TiSiO4 (titanium orthosilicate) (#216), neutral Ti_i defect, 24-atom cell, from the pure elements; PBEsol (remark: doubtful); energy of formation 3.02 eV
Ga1 In2 Se3 (#8), two-dimensional structure, 1 layer; PBE+D3(BJ); valence band maximum below the vacuum level 5.84 eV
wurtzite zinc monosulfide(11-20) slab (#186), 5.8 Å film; WC; theoretical VBM–CBM gap 2.72 eV; vs measured: bulk ZnS (P63mc): band gap = 3.87 eV
Co1 Ni1 Si2 Zr1(100) slab (#119), 5.6 Å film; LDA; mean density of states in a window of roughly ±0.2 eV centred on EF 0.995 states/eV per atom; degree of spin polarisation around EF -2.20 %; largest atomic spin magnetic moment 0.109 μ_B
ordered In0.5Ga0.5Sb0.25As0.75 (#6); PET-MAD-S 1.6 (machine-learned potential); bulk modulus K 54 GPa
LaTe3 (lanthanum tritelluride) (#63), two-dimensional structure, 1 layer; vdW-DF-C09 (remark: doubtful); cleaving energy 0.57 J/m2
MgZnO2 (R-3m), neutral Mg-on-Zn antisite, 32-atom cell, from the pure elements; PBE; energy of formation -2.91 eV
Hf2Zr2TiN5 (C2/m), neutral N vacancy (next to 2 Hf, 1 Ti and 3 Zr), 30-atom cell, from the pure elements; PBEsol; energy of formation 3.52 eV
ordered Ga0.5Al0.5 (#166); PBE; lattice parameter along the a axis 2.914 Å; unit-cell parameter c 14.39 Å
CoSi2, (110) film, about 11 Å thick; WC; E_vac − EF 4.77 eV
ordered Ga0.5Al0.5P0.25As0.75 (#1), neutral Ga_As defect (site 3 of 3), 32-atom cell, from the pure elements; PBE; energy of formation 2.87 eV
ordered MoSe0.25S1.25Te0.5, two-dimensional structure; HSE06 (remark: doubtful: it includes the strain energy of another functional's geometry); mixing enthalpy ΔH_mix with respect to Mo2S3Te and Mo2Se3Te in the same 2D structure 2.869 meV per atom